CdSc2O4 (Fd-3m), neutral Sc-on-Cd antisite, 28-atom cell by DFT (LDA) -> computed widest gap near the Fermi level 3.034 eV, computed gap between filled and empty levels 0.000 eV
Hf1 S2 Se2 Sn1 (P3m1), In incorporated on the Sn sublattice, 1 in 4 by hybrid DFT (HSE06) (remark: doubtful) -> computed widest gap near the Fermi level 0.986 eV, net spin moment of the cell 0.000 μB, largest spin moment on one atom 0.000 μB
Al1 As1 In3 P3 (Pm), neutral antisite P on the As sublattice, 32-atom cell by hybrid DFT (HSE06) -> computed widest gap near the Fermi level 1.717 eV, computed gap between filled and empty levels 1.717 eV
Al2 B3 N5 (R3m), neutral vacancy on the Al sublattice (site 2 of 2), 40-atom cell by HSEsol -> computed widest gap near the Fermi level 2.555 eV, computed gap between filled and empty levels 0.000 eV
chalcostibite CuSbS2 by DFT (r2SCAN) -> computed widest gap near the Fermi level 0.982 eV, computed gap between filled and empty levels 0.982 eV; vs expt.: band gap 1.5 eV
Ge3 Hf3 N8 (R3), neutral interstitial H, 28-atom cell by DFT (r2SCAN) -> computed widest gap near the Fermi level 1.719 eV, computed gap between filled and empty levels 0.000 eV
As2 B3 Sb1 (Imm2), Si incorporated on the As sublattice, 1 in 10 by DFT-PBE (remark: doubtful: the k-points may have missed a band edge, or a crossing of bands) -> computed widest gap near the Fermi level 0.880 eV, computed gap between filled and empty levels 0.000 eV
In2S3 (P61) by DFT-PBE -> computed widest gap near the Fermi level 1.735 eV, computed gap between filled and empty levels 1.735 eV; vs expt.: In2S3 (β, I41/amd): band gap 2.0 eV
ordered In0.625Sc0.375N (Cmm2) by hybrid DFT (HSE06) -> computed widest gap near the Fermi level 1.942 eV, computed gap between filled and empty levels 1.942 eV
B6 N5 P1 (R3), C incorporated on the N sublattice (site 2 of 3), 1 in 20 by DFT-PBEsol -> computed widest gap near the Fermi level 3.042 eV, computed gap between filled and empty levels 0.000 eV
buetschliite (K2CaC2O6), neutral vacancy on the K sublattice, 33-atom cell by PBE+D4 (remark: doubtful: the moment doesn't fit the electron count, so bands are partly filled on this k-mesh) -> computed widest gap near the Fermi level 4.590 eV, computed gap between filled and empty levels 0.000 eV
chalcopyrite LiInTe2 (I-42d), Ni incorporated on the Li sublattice, 1 in 8 by PBEsol0 (remark: doubtful) -> computed widest gap near the Fermi level 2.283 eV, computed gap between filled and empty levels 2.283 eV; vs expt.: undoped LiInTe2 (chalcopyrite, I-42d): band gap 1.46 eV
In3AlN4 (Pm) by HSE06@PBE -> computed widest gap near the Fermi level 1.208 eV, computed gap between filled and empty levels 1.208 eV
w-BN (P63mc) by PW91 -> computed widest gap near the Fermi level 5.230 eV, computed gap between filled and empty levels 5.230 eV; vs expt.: BN (phase not stated): band gap 6.4 eV (300 K, indirect)
O6 Pb2 Sc1 Ta1 (Amm2) by DFT (r2SCAN) -> computed widest gap near the Fermi level 3.332 eV, computed gap between filled and empty levels 3.332 eV
Ge1 N4 Si1 Zn2 (Pc) by PBEsol+D3 -> computed widest gap near the Fermi level 2.807 eV, computed gap between filled and empty levels 2.807 eV
O2 Si1 (C2/c) by HSE06@PBE -> computed widest gap near the Fermi level 7.628 eV, computed gap between filled and empty levels 7.628 eV; vs expt.: O2 Si1 (quartz, P3121): band gap 9.0 eV (approximate)
zinc blende GaN by HSE06@PBE -> computed widest gap near the Fermi level 2.757 eV, computed gap between filled and empty levels 2.757 eV; vs expt.: band gap 3.27 eV (zinc-blende, approximate value)
Se5 Te1 (P1), neutral native Se interstitial, 30-atom cell by HSE06@PBE -> computed widest gap near the Fermi level 1.344 eV, computed gap between filled and empty levels 1.344 eV
sulvanite-type Cu3TaS4 (P-43m), Cl substituting for S, 1 in 16 by DFT-PBEsol -> computed widest gap near the Fermi level 1.594 eV, computed gap between filled and empty levels 0.000 eV; vs expt.: undoped Cu3TaS4 (sulvanite, P-43m): band gap 2.75 eV
3C-SiC, neutral vacancy on the Si sublattice, 54-atom cell by revPBE -> computed widest gap near the Fermi level 0.615 eV, computed gap between filled and empty levels 0.000 eV; vs expt.: undoped SiC (cubic 3C zincblende, F-43m): band gap 2.4 eV
O4 Si1 Ti1 (F-43m) by PBEsol+U -> computed widest gap near the Fermi level 4.185 eV, computed gap between filled and empty levels 4.185 eV
Ni1 O1 (R-3m) by RPBE -> computed widest gap near the Fermi level 1.063 eV, computed gap between filled and empty levels 1.063 eV; vs expt.: band gap 3.5 eV (4 K, optical reflectivity)
TlPF6 (R-3m), Pb substituting for Tl, 1 in 4 by rev-vdW-DF2 -> computed widest gap near the Fermi level 4.931 eV, computed gap between filled and empty levels 0.118 eV